Calculated properties

HSE06 predicts that GaZnSbS (R3m) has an average volume per atom of 24.7 Å³ per atom.
PBEsol gives InTmTe2 (R-3m) an average volume per atom of 31.0 Å³ per atom.
r²SCAN predicts that Co2La2Si (R-3m) has an average volume per atom of 23.4 Å³ per atom.
PET-OMAD-S (machine-learned potential) gives Hg2MgS3 (Cm) (Cm configuration) an average volume per atom of 24.3 Å³ per atom.
PBEsol predicts that Rh2RuAl4 (R3m) (+1% biaxial strain in the (0001) plane) has an average volume per atom of 14.6 Å³ per atom.
PBEsol gives Mn3CrMo4 (P4/mmm) (+1% biaxial strain parallel to (001)) an average volume per atom of 13.1 Å³ per atom.
PBEsol gives ordered InP0.2Sb0.8 (I-4) (pressurized to 3 GPa) an average volume per atom of 30.5 Å³ per atom.
r²SCAN+D3(BJ) predicts that ZrMo2Se8 (P-3m1) has an average volume per atom of 28.5 Å³ per atom.
HISS predicts that ZrHf5S3 (R3) has an average volume per atom of 19.3 Å³ per atom.
CHGNet 0.3.0 (machine-learned potential) gives Mg2Ni10As3P (C2) an average volume per atom of 13.1 Å³ per atom.
PET-OMat-S (machine-learned potential) predicts that PbS2 (P4/nmm) has an average volume per atom of 22.9 Å³ per atom.
PBEsol gives β-BeO (uniaxially strained by -2% along [100]) an average volume per atom of 7.1 Å³ per atom. When unstrained BeO (P42/mnm) is measured, the volume is 6.97 Å³/atom (diffraction).
PBEsol gives K2MgCl2I2 (I4/mmm) (at 1 GPa) an average volume per atom of 29.7 Å³ per atom.
PBEsol+D3 gives ordered Ba0.5Sr0.5TlI3 (R3) (uniaxially strained by +4.5% along [0001]) (remark: doubtful: it relaxed to a cell whose proportions differ from the given one's by over 8%) an average volume per atom of 45.6 Å³ per atom.
r²SCAN+D4 gives C14H8Te2 (P21/c) an average volume per atom of 13.0 Å³ per atom.
PBEsol gives Nb6C5N (P-31m) an average volume per atom of 10.9 Å³ per atom.